DFT results

Task: estimate the r²SCAN+rVV10 result for tetragonal Tl9Te7 in I4/m.
Answer: mean atomic volume 32.5 Å³/atom

Q: What does r²SCAN+D4 give for orthorhombic Ge2As2SeCl4 in Imm2?
A: The enthalpy of formation is -0.64 eV per atom.

Task: estimate the DD-r²SCANH with spin-orbit coupling result for trigonal Ac2O3 in P-3m1.
Answer: calculated energy band gap 5.76 eV

Task: estimate the r²SCAN+rVV10 result for Tl3CS3Cl in R3m.
Answer: enthalpy of formation -0.37 eV per atom

Task: estimate the r²SCAN, of the electrons alone, at long wavelengths result for BaLa2Ti3O10 in Cmcm.
Answer: real part of the refractive index 2.233 and optical birefringence 0.108

Q: What does r²SCAN+rVV10 give for monoclinic LiNa2I5 in C2/m?
A: The enthalpy of formation is -1.04 eV per atom.

Q: What does DFT-r2SCAN give for K3AlF6 in R-3?
A: The theoretical density is 2.78 g/cm³ and the cohesive energy (E_coh) is 4.58 eV per atom.

Task: estimate the r²SCAN+rVV10 result for orthorhombic Sc4BCl6 in Pbam.
Answer: mean atomic volume 23.3 Å³/atom
In experiments on Sc4BCl6 (Pbam), the volume is 23.41 Å³/atom (diffraction).

Task: estimate the r²SCAN+rVV10 result for Rb2PtICl3 in Amm2.
Answer: enthalpy of formation -1.47 eV per atom

Task: estimate the a constant relaxation time in PBEsol with spin-orbit coupling result for TbAlGeTe in P3m1 (temperature: 300).
Answer: S (undoped, T = 300 K) -31 μV K⁻¹

Q: What does r²SCAN+rVV10 give for rhombohedral LiPF6 in R-3?
A: The static k value is 4.8.

Q: What does DFT-r2SCAN give for spinel Sc2CdSe4?
A: The mean atomic volume is 25.6 Å³/atom.

Task: estimate the DFT-HSE06 result for rhombohedral MoTiNa2O6 in R3.
Answer: magnetization M 0.00 μB per atom

Task: estimate the DFT-r2SCAN result for tetragonal SI2 in P42nm (remark: without LO-TO splitting).
Answer: highest phonon wavenumber at q = 0 (without LO–TO splitting) 270 cm-1

Q: What does r²SCAN+rVV10 give for ThPtBiH in F-43m?
A: The calculated energy band gap is 0.00 eV.

Q: What does DFT-r2SCAN give for triclinic ordered Na1.5Li0.5WO4 in P1?
A: The mean atomic volume is 12.3 Å³/atom.